Q: What does LDA give for a freestanding sheet of ordered W₀.₅Mo₀.₅S₂ (No. 8) (2L)?
A: The computed Eg^dir is 1.663 eV.
Experimentally, bulk W0.5Mo0.5S2 (alloy, 2H, P63/mmc) has a smallest direct gap of 1.94 eV (80 K, reflectance spectroscopy).

Q: What does r2SCAN give for a cobalt-on-iron substitution (CoFe) in C15 HfFe₂ (No. 227) (1 in every 16 substituted) (remark: doubtful: it includes the strain energy of another functional's geometry)?
A: The substitution energy is -0.15 eV.

Q: What does PBEsol give for HfZrSn₂O₈ (No. 2)?
A: The mean atomic volume is 12.4 Å3/atom.

Q: What does PBE give for Sc₂InAl₂N₅ (No. 12)?
A: The compression modulus is 199 GPa.

Task: estimate the r2SCAN result for the (001) AlTaO₄ surface (No. 12) (12.4 Å slab) (remark: doubtful: it includes the strain energy of another functional's geometry).
Answer: surface energy 0.99 J/m^2

Q: What does PBE+D3(BJ) give for the neutral zirconium self-interstitial (Zrᵢ) in ordered Zr₀.₅Ti₀.₅Se₂ (No. 10) (24-atom supercell at +2.4% (100) epitaxial strain)?
A: The DOS near EF (about ±0.4 eV) is 0.465 states/eV per atom.

Task: estimate the PBE result for γ-CuTi-type TiAg (remark: doubtful: it includes the strain energy of another functional's geometry).
Answer: formation energy per atom -0.05 eV per atom
In experiments on it, the formation enthalpy is -3.199 kJ/mol (powder, direct synthesis calorimetry).

Q: What does PET-OMat-S (machine-learned potential) give for Cu2AgTaS2Te2 (P2)?
A: The mean atomic volume is 26.0 Å3/atom.

Task: estimate the PBE+D4 result for ordered GaTe₀.₅Se₀.₅ (No. 164).
Answer: mean atomic volume 27.1 Å3/atom

Q: What does PBE+D3(BJ) give for a chlorine-on-tellurium substitution (ClTe) in WHfS₂Te₂ (No. 187) (1 in every 8 substituted)?
A: The unit-cell parameter a is 3.275 Å, the c-axis length is 13.77 Å, the mean dopant-site bond length (CN = 12) is 3.308 Å and the atomic volume change ΔΩ/Ω0 is 0.151 %.

Task: estimate the r2SCAN result for a freestanding sheet of 1T-TiSe₂ (2L).
Answer: vacuum work function 5.45 eV

Q: What does PET-OMat-S (machine-learned potential) give for MnTe2 (Fd-3m)?
A: The mean atomic volume is 27.2 Å3/atom.
Experimentally, MnTe2 (Pa-3) has a volume of 27.89 Å³/atom (diffraction).

Q: What does LDA give for the (010) surface of Hf2V2CN3 (C2/m) (6.1 Å film)?
A: The DOS near EF (about ±0.2 eV) is 0.577 states/eV per atom.

Task: estimate the PW91 result for RbBSe₃ (No. 14) (remark: doubtful: it includes the strain energy of another functional's geometry).
Answer: formation energy per atom -0.56 eV per atom

Q: What does PBEsol give for Sn substituting for As in Al2SbAs (P-4m2) (1 in 8)?
A: The unit-cell parameter a is 4.207 Å, the c-axis length is 5.947 Å, the mean dopant-site bond length (CN = 4) is 2.640 Å and the atomic volume change ΔΩ/Ω0 is 1.539 %.

Task: estimate the HSE06@PBE result for GaS (No. 187).
Answer: computed band gap 2.36 eV
Experimentally, GaS (phase not stated) has a band gap of 2.5 eV (indirect, bulk).

Task: estimate the r2SCAN result for the (010) surface of Ta2WCN2 (Amm2) (4.4 Å film).
Answer: vacuum work function 4.12 eV

Q: What does PBE give for Pb₄SSe₂Te (No. 47)?
A: The mean atomic volume is 30.5 Å3/atom.

Task: estimate the r2SCAN+D3(BJ) result for As substituting for S (site 2 of 4) in Al2SeS (P3m1) (1 in 12).
Answer: unit-cell parameter a 3.667 Å, c-axis length 32.06 Å, mean dopant-site bond length (CN = 3) 2.403 Å and atomic volume change ΔΩ/Ω0 0.459 %

Q: What does LDA (VWN) give for a sheet of TaSe2 (P63/mmc) (4 layers)?
A: The DOS near EF (about ±0.2 eV) is 0.821 states/eV per atom.

Q: What does LDA give for the (110) 3C-SiC surface (film thickness: 10.8 Å, termination: H)?
A: The computed Eg^dir is 1.939 eV.
As measured, bulk SiC (3C, F-43m) has a smallest direct gap of 6.0 eV (298 K).

Q: What does MACE-MPA-0 (machine-learned potential) give for GaAlN2 (Pmc21)?
A: The formation energy per atom is -1.00 eV per atom.

Q: What does HSE06@PBE give for a freestanding sheet of MgP₂SnS₆ (No. 5) (1L)?
A: The EA is 3.48 eV.

Q: What does PBE give for LaCo₃NiZn (No. 187)?
A: The computed band gap is 0.00 eV.